DFT results

## Mn3B4 in Immm
revPBE results
energy of formation: -0.40 eV per atom
experiment: formation enthalpy = -236.4 kJ/mol (orthorhombic, 298 K)

## Th3P4-type La3Se4
RPBE results
energy of formation: -1.93 eV per atom
experiment: formation enthalpy = -1340 kJ/mol, or -1.984 eV/atom (298 K)

## X2-Y2SiO5 in C2/c
r2SCANh results
calculated least direct gap: 6.31 eV
experiment: optical gap = 6.69 eV (8 K)

## Eu1 P2 Zn2 in P-3m1
PBE+D3 results
longitudinal speed of sound: 4.71 km/s
transverse speed of sound: 2.72 km/s
Debye temperature: 336 K

## Hg1 In2 Te4 in I-42m
DFT (LDA) results
energy of formation: -0.25 eV per atom

## rocksalt LiH
PET-OMat, harmonic, on a structure that the potential relaxed and DFT didn't results
remark: without LO-TO splitting
top optical phonon: 604 cm⁻¹
experiment: highest zone-centre phonon = 590.4 cm⁻¹ (zone-centre TO phonon)

## zinc-blende CdS in F-43m
DFT (r2SCAN) results
calculated band gap: 1.54 eV
experiment: band gap = 2.42 eV (sphalerite, 298 K)

## rutile-type FeF2
r2SCAN+D3 results
remark: D3 may have made this false
isotropic shear modulus: 34.8 GPa
isotropic Young's modulus: 94.8 GPa
isotropic Poisson's ratio: 0.361
elastic constant C11: 128 GPa
elastic constant C12: 103 GPa
elastic constant C13: 97.7 GPa
experiment: C11 = 121.1 GPa (298 K), C12 = 92.75 GPa (298 K), C13 = 93.04 GPa (1.5 K)

## tellurantimony (Sb2Te3)
DFT-PBEsol results
lattice constant a: 4.274 Å
lattice constant c: 29.872 Å
experiment: a = 4.271, c = 30.459 Å (single crystal, single-crystal XRD)

## zircon-type LuVO4
RPBE results
highest phonon at Γ with LO-TO splitting: 911 cm⁻¹

## kagome metal CsTi3Bi5
AM05 results
isotropic shear modulus: 13.8 GPa
isotropic Young's modulus: 34.5 GPa
isotropic Poisson's ratio: 0.252
elastic constant C11: 84.7 GPa
elastic constant C12: 34.6 GPa
elastic constant C13: 9.2 GPa

## Cs1 Li1 O4 S1 in Pnma
LAK results
lattice constant a: 8.614 Å
lattice constant b: 5.431 Å
lattice constant c: 9.540 Å
experiment: a = 8.809, b = 5.449, c = 9.444 Å (diffraction, on the paper's own axes)